Calculated properties

Calculations on YAgGe in P-62m (uniaxial [11-20] strain of -1%) with DFT-PBEsol yield a volume of 19.8 Å³/atom.
Calculations on YSc3O6 in R3 (+4.5% isotropic strain within the (11-20) plane) with PET-OMat-S (machine-learned potential) yield a volume of 13.2 Å³/atom.
Calculations on YCrO3 in Pm-3m with PET-OMat-S (machine-learned potential) (remark: not the ground state) yield a volume of 11.4 Å³/atom.
With DFT-PBEsol, we obtain for Pb2HfSnO6 in I4/m (+0.8% isotropic strain within the (100) plane) a volume of 13.7 Å³/atom.
With DFT-PBE, we obtain for ramsdellite manganese(IV) oxide (+3% isotropic strain within the (001) plane) a volume of 10.4 Å³/atom. As measured, unstrained MnO2 (Pnma) has a volume of 9.87 Å³/atom (diffraction).
Calculations on Ti3Pt2NiGe3 in I-4m2 with DFT-PBE yield a volume of 17.0 Å³/atom.
With PET-MAD-S 1.6 (machine-learned potential), we obtain for NaCuF2 in P4/mmm a volume of 11.6 Å³/atom.
Calculations on NbWS2Se2 in P3m1 with DFT (LDA) yield a volume of 18.8 Å³/atom.